First-principles data

Calculations on NaYSe2 (R-3m) with LDA yield a VRH shear modulus G of 28.89 GPa, a Hill Young's modulus EH of 71.56 GPa, a single-crystal elastic constant C11 of 99.54 GPa, a single-crystal elastic constant C12 of 26.57 GPa and a single-crystal elastic constant C13 of 26.07 GPa.

Calculations on GaN with PET-MAD-S 1.6 (machine-learned potential) yield a VRH shear modulus G of 109.5 GPa, a Hill Young's modulus EH of 275.1 GPa, a single-crystal elastic constant C11 of 348.1 GPa, a single-crystal elastic constant C12 of 126.2 GPa, a single-crystal elastic constant C13 of 91.94 GPa and a single-crystal elastic constant C33 of 381.6 GPa. As measured, it has a shear modulus of 121 GPa (wurtzite, single crystal, indentation), a Young's modulus of 320 GPa, a C11 of 390 GPa (wurtzite), a C12 of 145 GPa (single crystal, 300 K), a C13 of 106 GPa (single crystal, 300 K) and a C33 of 398 GPa (single crystal, 300 K).

With PET-OMAD-S (machine-learned potential), we obtain for Ta2MoN3 (P-6m2) a VRH shear modulus G of 182.9 GPa, a Hill Young's modulus EH of 462.2 GPa, a single-crystal elastic constant C11 of 550.7 GPa, a single-crystal elastic constant C12 of 192.3 GPa, a single-crystal elastic constant C13 of 193.6 GPa and a single-crystal elastic constant C33 of 685.2 GPa.

Calculations on MoW2 (I4/mmm) with PET-OMAD-S (machine-learned potential) yield a VRH shear modulus G of 111.8 GPa, a Hill Young's modulus EH of 296.6 GPa, a single-crystal elastic constant C11 of 439.8 GPa, a single-crystal elastic constant C12 of 207.4 GPa, a single-crystal elastic constant C13 of 206.3 GPa and a single-crystal elastic constant C33 of 441.2 GPa.

Calculations on Ta2NbCN2 (P3m1) with SevenNet-0 (machine-learned potential) yield a VRH shear modulus G of 130.3 GPa, a Hill Young's modulus EH of 338.8 GPa, a single-crystal elastic constant C11 of 435.9 GPa, a single-crystal elastic constant C12 of 167.3 GPa, a single-crystal elastic constant C13 of 174.7 GPa and a single-crystal elastic constant C33 of 693.3 GPa.

Calculations on L12 LaPd3 (Pm-3m) with PET-OMAD-S (machine-learned potential) yield a VRH shear modulus G of 114.4 GPa, a Hill Young's modulus EH of 295.3 GPa, a single-crystal elastic constant C11 of 309.7 GPa, a single-crystal elastic constant C12 of 197.5 GPa, a single-crystal elastic constant C44 of 183.7 GPa and a Voigt-Reuss-Hill Poisson ratio ν_VRH of 0.290.

With PET-OMAD-S (machine-learned potential), we obtain for α-Sr a VRH shear modulus G of 6.41 GPa, a Hill Young's modulus EH of 16.25 GPa, a single-crystal elastic constant C11 of 14.97 GPa, a single-crystal elastic constant C12 of 9.99 GPa, a single-crystal elastic constant C44 of 11.83 GPa and a maximum phonon frequency at Γ (simulation cell) of 106.2 cm^-1. In the lab, it shows a shear modulus of 6.08 GPa, a Young's modulus of 15.7 GPa, a C11 of 14.7 GPa (single crystal, 298 K), a C12 of 9.9 GPa (single crystal, 298 K) and a C44 of 9.9 GPa (from measured phonon spectra).

With PET-OMAD-S (machine-learned potential), we obtain for Ga2PN (P-4m2) a VRH shear modulus G of 65.31 GPa, a Hill Young's modulus EH of 164.6 GPa, a maximum phonon frequency at Γ (simulation cell) of 512.3 cm^-1, a mixing energy relative to GaP and GaN in the F-43m structure of 211.4 meV atom⁻¹, a Voigt-Reuss-Hill Poisson ratio ν_VRH of 0.260 and a longitudinal wave velocity of the polycrystalline aggregate of 6.357 km/s.